Calculated properties

CaBi [P4/mmm]
functional: r²SCAN
unit-cell parameter a: 3.752 Å
c-axis length: 4.356 Å

strontium lutetium oxide [Fddd, orthorhombic], K dopant on a Sr site (KSr), 1 in 4
functional: r²SCAN
unit-cell parameter a: 9.652 Å
b: 9.651 Å
c-axis length: 9.667 Å
average distance from the dopant site to its 4 nearest neighbors: 2.480 Å
change in average atomic volume: 0.822 %

Zr₃Nb₂CN₄ [Cm, monoclinic]
functional: r²SCAN
unit-cell parameter a: 5.560 Å
b: 3.209 Å
c-axis length: 13.19 Å

Al₂Se₂Te [I4₁md, tetragonal], I dopant on a Te site (ITe), 1 in 8
functional: HSE06
unit-cell parameter a: 7.402 Å
c-axis length: 10.71 Å
average distance from the dopant site to its 2 nearest neighbors: 2.682 Å
change in average atomic volume: 1.132 %

K₂NaTa₃O₉ [P-3m1, trigonal]
functional: r²SCAN
unit-cell parameter a: 5.623 Å
c-axis length: 6.882 Å

KNaZnO2 [C2/c], Se substituting for O, 5% Se
functional: HSE06
unit-cell parameter a: 7.037 Å
b: 9.927 Å
c-axis length: 5.547 Å
average distance from the dopant site to its 4 nearest neighbors: 2.572 Å
change in average atomic volume: 4.237 %

Cr₃Co [Pm-3n, cubic]
functional: r²SCAN
unit-cell parameter a: 4.473 Å

Ba₂Cu₂PAs [Amm2, orthorhombic]
functional: PBEsol
unit-cell parameter a: 9.166 Å
b: 4.219 Å
c-axis length: 7.319 Å
calculated density: 5.957 g cm⁻³
mean NN distance: 2.729 Å
average nearest-neighbor distance around As (CN = 3): 2.438 Å

Ti₂WCuAl₈ [Amm2, orthorhombic]
functional: r²SCAN
unit-cell parameter a: 7.996 Å
b: 3.854 Å
c-axis length: 11.79 Å

Co3ZnC [R-3m]
functional: r²SCAN
unit-cell parameter a: 5.317 Å
c-axis length: 6.514 Å

ordered AlP₀.₂₅As₀.₇₅ [P3m1, trigonal]
functional: r²SCAN
unit-cell parameter a: 3.971 Å
c-axis length: 13.05 Å

Pt₃In₈Ga [Pm-3m, cubic], Al dopant on a Pt site (AlPt), 1 in 6
functional: r²SCAN
unit-cell parameter a: 6.487 Å
average distance from the dopant site to its 8 nearest neighbors: 2.879 Å
change in average atomic volume: 2.012 %

SrMo2Si2C [P4/mmm], O substituting for C, 1 in 4
functional: r²SCAN
unit-cell parameter a: 4.213 Å
c-axis length: 5.573 Å
average distance from the dopant site to its 4 nearest neighbors: 2.169 Å
change in average atomic volume: -0.381 %

CoCrO4 [Cmcm]
functional: HSE06
unit-cell parameter a: 5.460 Å
b: 8.343 Å
c-axis length: 6.398 Å
calculated density: 3.986 g cm⁻³
mean NN distance: 1.695 Å
shortest interatomic contact: 1.594 Å
measured: a = 5.524, b = 8.308 Å (powder, X-ray diffraction, on the paper's own axes); CoCrO4 (phase not stated): density 4 g/cm³ (298 K)

Zr₂B [R-3m, rhombohedral], S dopant on a B site (SB), 1 in 8
functional: r²SCAN
unit-cell parameter a: 3.251 Å
c-axis length: 34.16 Å
average distance from the dopant site to its 3 nearest neighbors: 2.054 Å
change in average atomic volume: 2.036 %

tungsten diarsenide [C2/m, monoclinic], Ta dopant on a W site (TaW), 16.7% Ta
functional: r²SCAN
unit-cell parameter a: 9.120 Å
b: 3.371 Å
c-axis length: 7.700 Å
average distance from the dopant site to its 11 nearest neighbors: 2.829 Å
change in average atomic volume: 1.087 %

CaYPd5Si2 [P4/mmm]
functional: r²SCAN
unit-cell parameter a: 4.165 Å
c-axis length: 8.863 Å

Ni2In3 [P-3m1], Ta substituting for In (6-fold site), 1 in 18
functional: r²SCAN
unit-cell parameter a: 4.369 Å
c-axis length: 5.303 Å
average distance from the dopant site to its 6 nearest neighbors: 2.527 Å
change in average atomic volume: -0.372 %

manganese carbonate [P2/c, monoclinic]
functional: HSE06
remark: not the ground state
unit-cell parameter a: 3.823 Å
b: 4.800 Å
c-axis length: 6.138 Å
calculated density: 3.539 g cm⁻³
mean NN distance: 1.456 Å
lattice angle β of the conventional cell: 106.7 °
measured: MnCO3 (rhodochrosite, R-3c): density 3.6 g/cm³ (mean specific gravity of gem material)

ordered In₃Se₁.₅S₂.₅ [R3m, rhombohedral], Al dopant on an In site (AlIn) (next to 4 S), 1 in 12
functional: r²SCAN
unit-cell parameter a: 7.891 Å
c-axis length: 19.60 Å
average distance from the dopant site to its 4 nearest neighbors: 2.326 Å
change in average atomic volume: -1.261 %

tetradymite-type Sb₂SeTe₂, Al dopant on a Sb site (AlSb), 7.14% Al
functional: r²SCAN+rVV10
unit-cell parameter a: 4.185 Å
c-axis length: 30.50 Å
average distance from the dopant site to its 6 nearest neighbors: 2.733 Å
change in average atomic volume: -0.458 %

FePt5Ni6 [Immm]
functional: r²SCAN
unit-cell parameter a: 3.762 Å
b: 7.245 Å
c-axis length: 11.32 Å
calculated density: 14.89 g cm⁻³
mean NN distance: 2.580 Å
average nearest-neighbor distance around Pt (CN = 12): 2.637 Å

MoRh₂ [Pnma, orthorhombic], Pt dopant on a Rh site (PtRh) (site 1 of 2), 1 in 16
functional: r²SCAN
unit-cell parameter a: 4.752 Å
b: 4.351 Å
c-axis length: 8.274 Å
average distance from the dopant site to its 12 nearest neighbors: 2.739 Å
change in average atomic volume: 0.418 %

ordered Cs₂S₀.₅Se₀.₅ [R-3m, rhombohedral], Cl dopant on a S site (ClS), 1 in 4
functional: r²SCAN
unit-cell parameter a: 5.917 Å
c-axis length: 28.90 Å
average distance from the dopant site to its 8 nearest neighbors: 3.768 Å
change in average atomic volume: 2.081 %

MnAuSe₄ [P2/m, monoclinic]
functional: PBEsol
unit-cell parameter a: 4.898 Å
b: 3.619 Å
c-axis length: 7.026 Å
lattice angle β of the conventional cell: 91.60 °

MgCd₂SSe₂ [P3m1, trigonal]
functional: PBEsol
unit-cell parameter a: 3.885 Å
c-axis length: 9.513 Å
calculated density: 5.863 g cm⁻³
mean NN distance: 2.723 Å
shortest interatomic contact: 2.647 Å

NbTeBr₃ [P2/c, monoclinic], As dopant on a Te site (AsTe), 1 in 8
functional: r²SCAN+D3(BJ)
unit-cell parameter a: 6.701 Å
b: 7.151 Å
c-axis length: 12.62 Å
average distance from the dopant site to its 3 nearest neighbors: 2.611 Å
change in average atomic volume: 0.196 %

Cu2CdGeTe4 [Fmm2]
functional: PBEsol
unit-cell parameter a: 8.669 Å
b: 8.695 Å
c-axis length: 11.90 Å
calculated density: 6.089 g cm⁻³
mean NN distance: 2.590 Å
average nearest-neighbor distance around Cu (CN = 4): 2.544 Å
measured: Cu2CdGeTe4 (tetragonal, I-42m): density 6.05 g/cm³

ordered Cd₀.₂Zn₀.₈S [Imm2, orthorhombic]
functional: HSE06
unit-cell parameter a: 3.888 Å
b: 19.53 Å
c-axis length: 5.520 Å
calculated density: 4.233 g cm⁻³
mean NN distance: 2.367 Å
shortest interatomic contact: 2.347 Å

copper(I) dicyanamide [Cmcm, orthorhombic], Pd dopant on a Cu site (PdCu), 1 in 6
functional: r²SCAN+D3(BJ)
unit-cell parameter a: 3.336 Å
b: 5.758 Å
c-axis length: 15.70 Å
average distance from the dopant site to its 2 nearest neighbors: 1.951 Å
change in average atomic volume: -0.891 %

ScZrIrAg [F-43m, cubic]
functional: r²SCAN
unit-cell parameter a: 6.657 Å
calculated density: 9.824 g cm⁻³
mean NN distance: 2.882 Å
shortest interatomic contact: 2.882 Å

niobium monosulfide [P3m1, trigonal], B dopant on a S site (BS), 1 in 18
functional: r²SCAN
unit-cell parameter a: 3.296 Å
c-axis length: 3.288 Å
average distance from the dopant site to its 6 nearest neighbors: 2.422 Å
change in average atomic volume: -1.028 %